Simulation summary

formula  space group  system  theory  remark  result  expt.
BiHfTe  R-3m  nanosheet, 1 layer  r²SCAN+D3(BJ)  -  electronic density of states near the Fermi level (within about 0.2 eV) 0.440 states/eV per atom  -
Al3Co2Mn  P4/mmm  -  PET-OMat-S (machine-learned potential)  -  bulk modulus K 158 GPa  -
Pt5Cr  -  slab cut parallel to the (010) plane, about 12 Å thick, with Au for the outermost Pt  PBEsol+DMFT  -  maximum PM-phase persistent d-shell moment 3.808 μ_B; largest unscreened (instantaneous) d-shell local moment 3.988 μ_B  -
InCu6O8  Fm-3m  C replacing O, 3.12% C  r2SCAN meta-GGA  -  electronic density of states near the Fermi level (within about 0.4 eV) 0.412 states/eV per atom  -
Ag2Ca3  P4/mbm  (100) face, 12.0 Å film  DFT (PBEsol)  -  surface energy γ 0.72 J/m2  -
Au5Hf  Cmmm  (010) face, 6.0 Å film  HSE06 hybrid DFT  -  work function φ 4.97 eV  -
GaAl3Se2S2Te2  P1  -  SevenNet-0 (machine-learned potential)  -  transverse sound velocity vt of the polycrystalline aggregate 1.903 km/s; elastic Debye temperature θD 205.4 K  -
AlIrV6  Pm-3  neutral Ir vacancy defect, 32-atom cell  DFT (PBEsol)  -  electronic density of states near the Fermi level (within about 0.4 eV) 1.101 states/eV per atom  -
Bi6O8S  R-3  -  HSE06 hybrid DFT  -  heat of formation -1.02 eV atom⁻¹  -
ordered Ge0.25Si0.75  Pm  neutral Si vacancy defect (site 11 of 12), 32-atom cell, Ge-rich  DFT (PBEsol)  -  energy of formation 3.26 eV  -
Au2BrI  P42cm  sheet, 1 layer  rVV10  doubtful  E_vac − E_VBM 4.98 eV  -
GaAuMg2Sr  I4mm  -  DFT (PBEsol)  -  heat of formation -0.47 eV atom⁻¹  -
Pt5Ag3Ta  Imm2  -  DFT (PBEsol)  -  mean separation ⟨d⟩ between silver and its 12 closest neighbors 2.813 Å  -
Zn3Sc4Si  R-3m  neutral Sc-on-Zn antisite (next to 8 Sc, 3 Si and 3 Zn), 32-atom cell  HSE06 hybrid DFT  -  electronic density of states near the Fermi level (within about 0.4 eV) 0.604 states/eV per atom  -
Al2K2SeS3  P1  -  HSE06+BSE  -  median energy of optical transitions 6.619 eV  -
Ir6NiRu  Cmmm  -  r2SCAN meta-GGA  -  calculated band gap Eg 0.00 eV  -
Ga2TeSe  C2/m  sheet, 3 layers  MS0  -  directional harmonic mean hole mass ⟨1/mh*⟩⁻¹ 2.108 m_e  -
Ru2Ir2CuAl3  R-3m  (11-20) surface, 8.4 Å film  HSE06 hybrid DFT  doubtful: it includes the strain energy of another functional's geometry  surface energy γ 2.44 J/m2  -
lanarkite-type dilead molybdate  -  -  HSE06 hybrid DFT  -  a-axis length 14.33 Å; b 5.869 Å; c 7.451 Å; ∠(a, c) of the conventional cell 112.5 deg  a = 14.222, b = 5.785, c = 7.326 Å (single crystal, single-crystal X-ray diffraction, on the paper's own axes)
magnesium boron nitride  P63/m  (0001) face, 11.2 Å film  r²SCAN+D4  -  calculated Eg (direct) 2.648 eV  -
AlGa2AsSb2  Pm  neutral Al vacancy defect (next to 1 As and 3 Sb), 24-atom cell, from the pure elements  DFT (PBEsol)  doubtful  energy of formation 2.03 eV  -
Al2Cu3Ag2  C2/m  (001) face, 6.9 Å film  r2SCAN meta-GGA  -  average nearest-neighbour interatomic distance 2.520 Å; film thickness measured between the outermost atomic centers 5.522 Å; shortest nearest-neighbor distance 2.434 Å  -
beta-nickel pyrophosphate  -  (110) face, 9.9 Å film  vdW-DF-cx  not the ground state  E_vac − E_VBM 6.26 eV  -
rhombohedral molybdenum diboride  -  Cu replacing Mo, 1 in 8  r²SCAN-L  -  electronic density of states near the Fermi level (within about 0.4 eV) 0.300 states/eV per atom  -